DFT results

[PBEsol] cubic lead titanate: enthalpy of formation = -2.4 eV/atom [observed: PbTiO3 (macedonite, P4mm): formation enthalpy = -1198.7 kJ/mol (298.15 K)]
[r2SCAN+D3(BJ)] Mo4SSe7 in P3m1, ε_biax = -2% in the (0001) plane: orientationally averaged effective hole mass (harmonic average) = 1.404 mₑ, strain energy = 12.62 meV per atom, mean in-plane normal stress in the tension-positive convention = -5.027 GPa
[PBEsol] Ga2AlAs3 in Cm, Cm order with 50% unlike pairs: effective mass of electrons = 0.05 mₑ
[PET-MAD-S 1.6+D3(BJ) (machine-learned potential)] hafnium zirconium sulfide (HfZrS4) in P2/m: enthalpy of formation = -1.9 eV/atom
[PBE+U] Li2CrO2F in C2/m: enthalpy of formation = -2.7 eV/atom
[LAK] indium gallium phosphide (In2GaP3) in Cm: orientationally averaged effective hole mass (harmonic average) = 0.250 mₑ
[WC] zirconium tin selenide (ZrSnSe4), two-dimensional (2D) nanosheet, uniaxial Δa/a0 = +1%, with a the shortest lattice vector: mean density of states in a window of roughly ±0.2 eV centred on EF = 0.207 states/eV per atom
[PBEsol] zinc blende ZnS: computed lowest direct band-gap energy E_dir = 2.087 eV [observed: band gap = 3.68 eV (cubic, 298 K)]
[PET-MAD-S 1.6+D3(BJ) (machine-learned potential)] cubic strontium titanate: cell volume per atom = 12 Å3/atom [observed: volume = 11.91 Å³/atom (diffraction)]
[GW (G0W0@PBE)] boron phosphide in F-43m, with the lattice vectors of BAs: computed lowest direct band-gap energy E_dir = 4.101 eV [observed: BP (F-43m): smallest direct gap = 4.25 eV (film, photo- and electroreflectance)]
[MEAM (force field)] intermetallic PdNi7 in P2/m, ε_biax = +3% in the (001) plane: strain energy = 21.50 meV per atom, mean in-plane normal stress in the tension-positive convention = 9.134 GPa
[WC] ZrSiO4 in F-43m: enthalpy of formation = -3.0 eV/atom [observed: ZrSiO4 (zircon, I41/amd): formation enthalpy = -2031.5 kJ/mol (298 K)]